Ag<sub>2</sub>ZnHgAs<sub>2</sub>S<sub>6</sub> (P1, triclinic), lattice fixed to that of Ag<sub>2</sub>CdHgAs<sub>2</sub>S<sub>6</sub> by DFT-r2SCAN → computed minimum direct band gap 1.835 eV
Co<sub>3</sub>Cu<sub>3</sub>Sn<sub>2</sub> (Pmm2, orthorhombic) by DFT-PBEsol → formation energy 0.0 eV per atom
silicon carbide (R-3m, rhombohedral) by MEAM (force field) → volume per atom 10 Å³/atom [lab value: SiC (24-layer polytype, R3m): volume 10.37 Å³/atom (diffraction)]
KSrBr<sub>3</sub> (P4/mbm, tetragonal) by DFT-r2SCAN → CBM effective mass 0.39 m0
CrV<sub>2</sub>CSi (Cmcm, orthorhombic) by DFT-PBE → formation energy -0.4 eV per atom
TiWO<sub>5</sub> (Pm, monoclinic), under 7.5 GPa pressure by DFT-r2SCAN → largest Ti–ligand distance in the first coordination shell 2.085 Å, ΔV/V -4.377 %
Sr<sub>3</sub>GeSe (P3m1, trigonal) by HSE06@PBE → computed minimum direct band gap 1.180 eV
InZn<sub>4</sub>VO<sub>7</sub> (P6<sub>3</sub>/mmc, hexagonal) by DFT-r2SCAN → maximum local spin moment 1.860 μB
Rh<sub>3</sub>Ge<sub>2</sub>Se<sub>2</sub> (R-3m, rhombohedral) by DFT-r2SCAN → stiffness matrix element C33 220.1 GPa, stiffness matrix element C44 54.12 GPa, Poisson's ratio (Voigt–Reuss–Hill average) 0.291, polycrystalline longitudinal sound velocity 4.804 km s⁻¹, S-wave velocity of the polycrystalline material 2.608 km s⁻¹, elastic-constant Debye temperature T<sub>D</sub> 336.6 K
NaHZnSiO<sub>4</sub> (P2<sub>1</sub>2<sub>1</sub>2<sub>1</sub>, orthorhombic), +1.5% isotropic strain within the (100) plane by PET-OMAD-S (machine-learned potential) → energy difference ΔE with respect to the unstrained lattice 2.304 meV per atom, avg. in-plane stress (+ = tension) 2.075 GPa
CsAu<sub>3</sub>PCl (P3m1, trigonal) by DFT-PBE (remark: doubtful) → direction-averaged optical dielectric constant 8.857
Sc<sub>2</sub>GaAlO<sub>6</sub> (P-6m2, hexagonal), -3.6% isotropic strain within the (0001) plane by DFT-PBEsol → harmonic average of the effective mass of holes over crystal directions 1.294 m0, energy difference ΔE with respect to the unstrained lattice 33.76 meV per atom, avg. in-plane stress (+ = tension) -14.82 GPa
ZrTaWSi6 (P2) by RPBE (remark: doubtful: it includes the strain energy of another functional's geometry) → formation energy -0.4 eV per atom
LiPtO<sub>6</sub>Cl (P312, trigonal) by PET-OMAD-S (machine-learned potential) → volume per atom 11 Å³/atom
L12 TiZn<sub>3</sub> (Pm-3m, cubic) by PBEsol+SOC → DOS near E<sub>F</sub> (about ±0.2 eV) 0.817 states/eV per atom, avg. Fermi velocity v<sub>F</sub> 3.475 10⁵ m/s
K<sub>2</sub>Ca<sub>2</sub>AsP (P4mm, tetragonal) by GW (G0W0 from PBE) → computed minimum direct band gap 2.133 eV
CdMnTe<sub>2</sub> (Cm, monoclinic), uniaxial strain ε = +1.5% along [010] by PW91 → maximum local spin moment 4.090 μB
germanium monoxide, nanosheet by DFT-PBE → nearest-neighbor distance averaged over all atoms 1.952 Å, geometric thickness (center to center of the outermost atoms) 2.350 Å, length of lattice vector b 5.207 Å, average Ge-site bond length (4 nearest neighbors) 2.139 Å
TaInPCl, nanosheet by DFT (LDA) (remark: doubtful: so small a gap may close between the k-points) → computed E<sub>gap</sub> 0.0 eV
niobium disulfide (P6<sub>3</sub>/mmc, hexagonal) by PBE+D3(BJ) → volume per atom 18 Å³/atom
beta-silicon nitride (P6<sub>3</sub>/m, hexagonal) by HSE06@PBE → computed E<sub>gap</sub> 5.8 eV [lab value: Si3N4 (amorphous): band gap 5.0 eV (stoichiometric)]
Ag2Li2Ta3NbO12 (R3), +1.6% biaxial strain in the (0001) plane by DFT-PBEsol → cell parameter a 5.425 Å, lattice parameter c 27.39 Å, density 7.545 g/cm^3, nearest-neighbor distance averaged over all atoms 1.999 Å, shortest center-to-vertex distance in the Li coordination polyhedron 2.223 Å, largest Li–ligand distance in the first coordination shell 2.276 Å
quartz (silica) (P3<sub>2</sub>21, trigonal), -0.5% isotropic strain within the (0001) plane by DFT-PBE → computed minimum direct band gap 5.935 eV [lab value: unstrained SiO2 (P42/mnm): optical gap 8.75 eV (single crystal, 290 K, optical absorption threshold)]
GaSc<sub>2</sub>BBi<sub>4</sub> (P3m1, trigonal) by DFT-PBE → density 6.516 g/cm^3, nearest-neighbor distance averaged over all atoms 2.689 Å, cell parameter a 4.334 Å, lattice parameter c 15.77 Å, average Sc-site bond length (4 nearest neighbors) 2.892 Å
SnGeSe<sub>4</sub> (P2<sub>1</sub>/c, monoclinic), uniaxial ε_[010] = +1.6%, ε<sub>⊥</sub> = 0 by DFT-PBEsol → energy difference ΔE with respect to the unstrained lattice 0.750 meV per atom, uniaxial stress σ (positive in tension) 0.697 GPa
InScN<sub>2</sub> (P3m1, trigonal), uniaxial strain ε = +1% along [1-100] by DFT-PBEsol → volume per atom 15 Å³/atom
Nowotny–Juza LiMgAs, uniaxial ε_[001] = +1.5%, ε<sub>⊥</sub> = 0 by PBE+D2 → energy difference ΔE with respect to the unstrained lattice 1.260 meV per atom, uniaxial stress σ (positive in tension) 1.400 GPa
CaSrBi (Imm2, orthorhombic) by PET-MAD-S 1.6 (machine-learned potential) → VRH shear modulus G 22.30 GPa, Young's modulus (Voigt–Reuss–Hill average) 53.10 GPa, Poisson's ratio (Voigt–Reuss–Hill average) 0.190, polycrystalline longitudinal sound velocity 3.366 km s⁻¹, S-wave velocity of the polycrystalline material 2.081 km s⁻¹, elastic-constant Debye temperature T<sub>D</sub> 206.6 K
MgCa<sub>2</sub>TeO<sub>6</sub> (Fm-3m, cubic) by SevenNet-l3i5 (machine-learned potential) → softest optical mode frequency at q = 0 (negative if unstable) -209.8 cm-1
AgCuIn (R3m, rhombohedral) by LAK (remark: doubtful) → DOS near E<sub>F</sub> (about ±0.2 eV) 0.297 states/eV per atom
ScCu2GaO4 (P-3m1) by DFT-PBEsol → CBM effective mass 0.47 m0
tin monoxide (Pmn2<sub>1</sub>, orthorhombic) by PBE+D3(BJ) → density 6.035 g/cm^3, nearest-neighbor distance averaged over all atoms 2.153 Å, cell parameter a 3.351 Å, length of lattice vector b 5.722 Å, lattice parameter c 3.867 Å, shortest distance between tin and a neighbouring atom 2.153 Å [lab value: SnO (tetragonal, P4/nmm): density 6.446 g/cm³]